- Pt-Au compound Pt7Au (Fm-3m): GFN1-xTB (tight binding) (remark: without LO-TO splitting) highest optical phonon frequency at Γ 160 cm⁻¹
- GaAlNP (P3m1), -3% biaxial strain in the (0001) plane, other dimensions held: LDA strain-induced change in total energy 25.55 meV atom⁻¹, mean biaxial stress (tension positive) -9.609 GPa
- iron nickel boride (FeNiB2) (I-4m2), -3.6% biaxial strain in the (001) plane: r²SCAN magnetic moment 0.43 μB per atom
- Ag3CuI4 (P-43m), +2.4% biaxial strain in the (110) plane: GFN1-xTB (tight binding) directionally averaged hole effective mass (harmonic mean) 0.909 m_0, strain-induced change in total energy 6.672 meV atom⁻¹, mean biaxial stress (tension positive) 1.317 GPa
- CoBrI (R3m): rev-vdW-DF2 atomic volume 25.6 Å3/atom
- ordered In0.2Ga0.8Sb (R3m), -1.5% uniaxial strain along [0001]: LDA atomic volume 28.8 Å3/atom
- platinum zinc cobalt oxide (Pt2ZnCoO4) (P2/m): MACE-MPA-0 (machine-learned potential) G_Hill 57.22 GPa, Hill Young's modulus EH 151.4 GPa
- Hg2ZnSe3 (C2): HSE06@PBE calculated minimum vertical band gap 1.688 eV
- NiAs-type SnPt (P63/mmc), -1% uniaxial strain along [11-20]: r²SCAN calculated band gap Eg 0.00 eV [lab value: unstrained SnPt (B8_1, P63/mmc): band gap = 0 eV (a metal, no gap)]
- calcium tin oxide (CaSnO3) (Pm-3m), on the lattice of PbSnO3: PBE B0 120 GPa [lab value: CaSnO3 (Pnma): bulk modulus = 162.6 GPa (single crystal, single-crystal X-ray diffraction under pressure)]
- ThAl2 (P6/mmm): LDA+SOC enthalpy of formation -0.43 eV atom⁻¹ [lab value: formation enthalpy = -140 kJ/mol (298 K, direct synthesis calorimetry)]
- ordered Zr0.5Ti0.5O2 (P-421m): PBEsol calculated band gap Eg 2.26 eV [lab value: Zr0.5Ti0.5O2 (alloy, Pbcn): band gap = 3.65 eV (diffuse reflectance at room temperature)]
- tin lead silicide (SnPbSi6) (R3m), -1% biaxial strain in the (0001) plane: r²SCAN calculated band gap Eg 0.00 eV
- zirconium niobium carbide (Zr7NbC4) (R3m), on the lattice of Ti7NbC4: PBE mean nearest-neighbor separation 2.145 angstrom, average distance from the Zr site to its 3 nearest neighbors 2.184 angstrom
- L10 AgAu (P4/mmm), -1% uniaxial strain along [100]: EAM (force field) atomic volume 16.7 Å3/atom
- ordered Ga0.2Al0.8P (I-4m2), +0.5% biaxial strain in the (001) plane: HSE06 calculated band gap Eg 2.27 eV
- Zr2Pb2Se3Te3 (Amm2): PBEsol atomic volume 31.6 Å3/atom
- LiSbO2 (P4mm), +0.8% uniaxial strain along [110]: LDA calculated band gap Eg 1.31 eV
- In2GaAlN4 (P3m1), at 3 GPa: HSE06@PBE calculated minimum vertical band gap 1.629 eV
- zinc-blende Si0.5Ge0.5: PET-MAD-S 1.6 (machine-learned potential) G_Hill 47.42 GPa, Hill Young's modulus EH 118.3 GPa, ΔE relative to P-6m2 -13.07 meV atom⁻¹, νH 0.247, calculated Vickers hardness (empirical relation) 7.161 GPa, vL (polycrystal) 6.013 km s⁻¹
- ZrSi2O6 (C222), -2% uniaxial strain along [010]: PET-OMat-S (machine-learned potential) strain-induced change in total energy 1.482 meV atom⁻¹, uniaxial tensile stress (negative in compression) -1.317 GPa
- zinc-blende GaP, at 4 GPa: PET-OMat-S+D3(BJ) (machine-learned potential) G_Hill 51.86 GPa, Hill Young's modulus EH 132.5 GPa, elastic stiffness constant C11 145.8 GPa, elastic stiffness constant C12 76.27 GPa, elastic stiffness constant C44 67.79 GPa [lab value: GaP (F-43m) at ambient pressure: shear modulus = 56.5 GPa, Young's modulus = 140 GPa, C11 = 140 GPa, C44 = 70.33 GPa (single crystal, 300 K); GaP (zinc blende, F-43m) at ambient pressure: C12 = 62.03 GPa (300 K)]
- VCu3SeS3 (R3m), +2.25% biaxial strain in the (0001) plane, other dimensions held: PBE0 calculated band gap Eg 2.78 eV
- barium strontium arsenide (BaSrAs) (I4/mmm): SevenNet-l3i5 (machine-learned potential) enthalpy of formation -0.83 eV atom⁻¹